First-principles data

Compound	Space group	Case	Functional	Remark	Result	experimental value
tetragonal ZrGdH4	#123	-	r²SCAN	-	highest Γ-point phonon frequency without LO–TO splitting 1238 cm⁻¹; wavenumber of the softest optical phonon 140 cm⁻¹; frequency of H vibrating in phase with its periodic images 1096 cm⁻¹	-
NaTlO	P21/m	-	G0W0 from r2SCAN (with r2SCAN's spin-orbit coupling added)	-	computed G0W0+SOC direct band gap 2.91 eV; lowest direct bandgap relative to the fundamental bandgap (one-shot GW with spin-orbit interaction) 0.76 eV	-
NaTlTe2	P-6m2	-	r2SCAN+rVV10	-	total magnetic moment per atom 0.00 μB per atom	-
Cs2Pd5Se6	R-3m	-	r²SCAN	-	formation energy from the elements -0.64 eV per atom	-
cubic spinel In5CuS8	-	-	HSE06	-	computed electronic band gap 1.15 eV	In5CuS8 (alloy, Fd-3m): band gap 1.5 eV (optical gap)
orthorhombic NiNa3Ge3	#63	wavelength: 633, thickness: 10	r2SCAN+rVV10	-	lowest of the three principal plasma energies 0.74 eV; ratio of the second-largest to the largest principal plasma energy 0.21; spectral reflectance at 633 nm 45 %; −ε1/ε2 at 633 nm 0.00; color coordinate L* 70; a* (+ red, − green) 1	-
rhombohedral ScKSe2	#166	-	an optimally tuned hybrid (PBE-based)	-	tuned SR EXX fraction 34.4 %; mean-square spread of the Wannier orbital chosen for optimal tuning 2.47 Å²	-
orthorhombic ZrPbS3	#62	-	r2SCAN+rVV10	-	atomic volume 23.8 Å³ per atom	volume 23.63 Å³/atom (diffraction)
CdSb2O4	C2/m	-	r2SCAN+rVV10	-	Fröhlich coupling constant for holes 2.69; Eb of the large hole polaron 141.8 meV; ε_static (polaron model input) 16.0; average LO phonon energy 53 meV	-
orthorhombic iodosyl trifluoride	#19	-	r2SCAN+rVV10	-	atomic volume 14.8 Å³ per atom	-
orthorhombic rubidium peroxide	#71	-	r²SCAN	-	electronic part of the relative permittivity at the r²SCAN level 2.59	-
MgAl2S4	I-4	-	r²SCAN	-	total magnetic moment per atom 0.00 μB per atom	-
tetragonal MgCsHF2	#123	-	r2SCAN+rVV10	-	mass per unit volume 4.43 g cm⁻³; ΔE vs. competing phases 59 meV per atom; cohesive energy Ec 3.78 eV per atom	-
orthorhombic bismuth selenobromide	#31	-	r2SCAN+D4	-	computed electronic band gap 1.60 eV	BiSeBr (Pnma): band gap 1.5 eV (experimental value quoted from Springer Materials)
monoclinic BiB2O4F	#8	-	HSE06	-	computed electronic band gap 5.35 eV	BiB2O4F (P32): band gap 4.43 eV (powder, 295 K, UV-Vis diffuse reflectance)
CsBiO2	C2/c	-	DD-r2SCANH with spin-orbit coupling	-	computed electronic band gap 4.30 eV	-
tetragonal AlReSi	#129	-	r2SCAN+rVV10	-	formation energy from the elements -0.52 eV per atom	-
orthorhombic HfNaK3Te4	#62	-	r2SCAN+rVV10	-	computed Kane energy at the minimum direct band gap 0.00 eV	-
monoclinic BiSr2TlS4	#11	-	r2SCAN+rVV10	-	total magnetic moment per atom 0.00 μB per atom	-
orthorhombic Na2GeBr4	#42	-	r2SCAN+rVV10	-	total magnetic moment per atom 0.00 μB per atom	-
double perovskite InBiCs2Br6	-	-	HSE06	-	computed min. direct gap 0.72 eV	-
tetragonal Al5Sc4La2	#139	-	r²SCAN	-	highest Γ-point phonon frequency without LO–TO splitting 289 cm⁻¹; wavenumber of the softest optical phonon 40 cm⁻¹; frequency of La vibrating in phase with its periodic images 75 cm⁻¹	-
KBa4Zn2Al3Bi	P3m1	-	r²SCAN	-	bulk resistivity at room temperature 58.1 uOhm cm	-
trigonal Sn2In2Te5	#164	-	r²SCAN	-	integrated solar absorptance A_sol of an optically flat surface 48 %; −ε1/ε2 at 800 nm 0.00; spectral reflectance at 800 nm 47 %; daylight transmittance at a film thickness of 10 nm 21 %	-
cubic ThLu3	#221	-	r2SCAN with the coupling to phonons	-	r2SCAN Sommerfeld coefficient 17.24 mJ/(mol K²)	-
orthorhombic Ta2Bi2PbO9	#42	-	r²SCAN	without LO-TO splitting	highest optical phonon frequency at Γ 789 cm⁻¹	-
Li2As	Fm-3m	-	isotropic Eliashberg theory in PBEsol	-	superconducting transition temperature from isotropic Eliashberg theory 5.0 K	-
tetragonal CALYO	#107	-	DD-r2SCANH with spin-orbit coupling	-	computed electronic band gap 6.34 eV	-
tetragonal Ga2Pt2Ca	#139	-	r²SCAN	-	integrated solar absorptance A_sol of an optically flat surface 30 %; −ε1/ε2 at 633 nm 1.13; spectral reflectance at 633 nm 73 %; daylight transmittance at a film thickness of 10 nm 40 %	-
orthorhombic AuCuTe	#63	-	r2SCAN+rVV10	-	formation energy from the elements 0.05 eV per atom	-
NbBr2F2	I4/mmm	-	rev-vdW-DF2	-	atomic volume 25.1 Å³ per atom	-
hexagonal SnKSb	#186	-	DD-RSH-CAM with spin-orbit coupling	-	computed DD-RSH-CAM direct–fundamental gap difference Eg,dir − Eg 0.09 eV	-